compound & space group & case & method & remark & result & experiment \\
\hline
Rb3Cl2Br & P-3m1 & - & optB88-vdW & without LO-TO splitting & highest phonon wavenumber at q = 0 (without LO–TO splitting) 124 1/cm & - \\
HfTiSi$_{2}$O$_{8}$ & I$\bar{4}$m2 & - & GGA-PBE & - & calculated density 5.350 g cm⁻³; mean distance to the closest neighbouring atom 1.718 Å; length of lattice vector a 6.529 Å; lattice constant c 5.978 Å; mean distance d$_{avg}$ of the 8 nearest atoms from the Ti site 2.140 Å & - \\
YSc$_{2}$InN$_{4}$ (yttrium scandium indium nitride) & P2/m & +2.25% biaxial (001) strain at constant perpendicular cell length & MACE-MPA-0 (machine-learned potential) & - & E$_{strained}$ − E$_{unstrained}$ 16.74 meV/atom; mean biaxial stress (tension positive) 8.907 GPa & - \\
ordered Sn$_{0.5}$Si$_{0.5}$O$_{2}$ & Cmmm & (001) biaxial strain, ε = +0.8% & PET-OMAD-S (machine-learned potential) & - & E$_{strained}$ − E$_{unstrained}$ 1.609 meV/atom; mean biaxial stress (tension positive) 3.185 GPa & - \\
Ca$_{2}$IrNiO$_{6}$ (calcium iridium nickel oxide) & P2$_{1}$/c & - & PBE+U & - & calculated E$_{CBM}$ − E$_{VBM}$ over the mesh k-points only (may exceed the true E$_{g}$, taken as 0 if below 0.1 eV) 0.29 eV & - \\
CoAs2 & Pnnm & - & GGA-PBE & - & volume 15.7 Å³ per atom & CoAs2 (P21/c): volume 15.42 Å³/atom (diffraction) \\
Al$_{6}$LuYO$_{12}$ & P1 & - & HSE03 & - & calculated band gap 5.36 eV & - \\
NaZnCO3F & P-6m2 & at 4 GPa & vdW-DF-cx & doubtful & reciprocal of the direction-averaged inverse hole effective mass 2.505 m₀ & - \\